r2SCAN+D3(BJ) gives rock-salt lanthanum arsenide (space group Fm-3m, cubic) (remark: doubtful: so small a gap may close between the k-points) a calculated band gap E<sub>g</sub> of 0.1 eV.

r²SCAN predicts that alpha-gallium oxide has a calculated band gap E<sub>g</sub> of 3.6 eV. In experiments on it, the band gap is 5.1 eV (α, corundum).

PBEsol gives CdAg5In2 (space group I4/mmm) a calculated band gap E<sub>g</sub> of 0.0 eV.

PBEsol0 predicts that HfZrTi2O8 (space group P-4m2) has a calculated band gap E<sub>g</sub> of 4.6 eV.

PBEsol predicts that the (110) surface plane of zinc-blende aluminum arsenide (space group F-43m, cubic) (10.1 Å slab) has a calculated band gap E<sub>g</sub> of 0.7 eV. When bulk AlAs (zinc blende, F-43m) is measured, the band gap is 2.1 eV (photoresponse of surface barrier contact).

HSE06 gives the (11-20) surface plane of AlInN<sub>2</sub> (space group P3m1, trigonal) (5.0 Å slab) a calculated band gap E<sub>g</sub> of 1.7 eV. In the lab, Al0.5In0.5N (alloy, wurtzite, P63mc) shows an optical gap of 2.56 eV (film, sputtered on sapphire, degenerate n-type 10^20-10^21 cm-3, Burstein-Moss shifted).

rev-vdW-DF2 gives W<sub>3</sub>Ge<sub>2</sub>Si<sub>4</sub> (space group Fmm2, orthorhombic) a calculated band gap E<sub>g</sub> of 0.0 eV.

PBE predicts that the (11-20) surface plane of Mg<sub>2</sub>SSe (space group R3m, rhombohedral) (10.3 Å slab) has a calculated band gap E<sub>g</sub> of 2.8 eV.

HSE06@PBE gives the (11-20) surface plane of NaSbTe<sub>2</sub> (space group P3m1, trigonal) (13.0 Å slab) (remark: doubtful: the cells may differ in a second way, such as a distortion that only some of them made, so their differences needn't come from the stated change) a calculated band gap E<sub>g</sub> of 1.1 eV. In experiments on bulk NaSbTe2 (alloy, Fm-3m), the band gap is 0.47 eV.

HSE06@PBE gives the (010) surface plane of ZnMgO<sub>2</sub> (space group Pmc2<sub>1</sub>, orthorhombic) (16.8 Å slab) a calculated band gap E<sub>g</sub> of 3.4 eV. Experiment gives Mg0.5Zn0.5O (alloy) a band gap of 4.5 eV (film, metastable solid solution).

HSE06@PBE predicts that the (11-20) surface plane of Al<sub>2</sub>InAs<sub>3</sub> (space group P3m1, trigonal) (6.2 Å slab) has a calculated band gap E<sub>g</sub> of 1.0 eV.

PBE+D4 gives the (10-10) surface plane of 6H-zinc sulfide (space group P6<sub>3</sub>mc, hexagonal) (4.4 Å slab) a calculated band gap E<sub>g</sub> of 0.8 eV. Measurements on bulk ZnS (6H, P63mc) find a band gap of 3.84 eV.

LDA gives MoWTe<sub>4</sub> (space group Pmn2<sub>1</sub>, orthorhombic) a calculated band gap E<sub>g</sub> of 0.0 eV.

r²SCAN gives Ba<sub>2</sub>GeSe<sub>2</sub>Te<sub>2</sub> (space group P2<sub>1</sub>/m, monoclinic) a calculated band gap E<sub>g</sub> of 1.2 eV.

HSE06@PBE predicts that the (10-10) surface plane of hexagonal gallium nitride (8.3 Å slab) has a calculated band gap E<sub>g</sub> of 2.8 eV. As measured, bulk GaN (P63mc) has a band gap of 3.44 eV (direct).

HSE06 gives the (010) surface plane of Zn<sub>3</sub>Hg<sub>2</sub>S<sub>4</sub>Se (space group Imm2, orthorhombic) (5.9 Å slab) a calculated band gap E<sub>g</sub> of 2.0 eV.

PW91 predicts that Pd<sub>4</sub>Te<sub>3</sub>S<sub>5</sub> (space group R3, rhombohedral) has a calculated band gap E<sub>g</sub> of 0.0 eV.

r2SCAN+rVV10 predicts that cubic Laves phase Pt<sub>2</sub>Sr has a calculated band gap E<sub>g</sub> of 0.0 eV. When it is measured, the band gap is 0 eV (C15, a metal, no gap).

r2SCAN+rVV10 gives the (110) surface plane of NbTa<sub>2</sub>C<sub>2</sub>Si (space group I4mm, tetragonal) (8.7 Å slab) a calculated band gap E<sub>g</sub> of 0.0 eV.

HSE06@PBE gives AlGa<sub>2</sub>PAs<sub>2</sub> (space group Cm, monoclinic) a calculated band gap E<sub>g</sub> of 2.1 eV.

HSEsol gives wurtzite cadmium oxide (space group P6<sub>3</sub>mc, hexagonal) a calculated band gap E<sub>g</sub> of 1.0 eV. Measurements on CdO (Fm-3m) find an optical gap of 2.5 eV.

r²SCAN gives Al<sub>4</sub>Cu (space group Immm, orthorhombic) a calculated band gap E<sub>g</sub> of 0.0 eV.

AM05 predicts that Hf<sub>2</sub>CN (space group P4/mmm, tetragonal) has a calculated band gap E<sub>g</sub> of 0.0 eV.

r²SCAN gives the (010) surface plane of AlInSc<sub>3</sub>N<sub>5</sub> (space group Imm2, orthorhombic) (6.7 Å slab) a calculated band gap E<sub>g</sub> of 1.3 eV.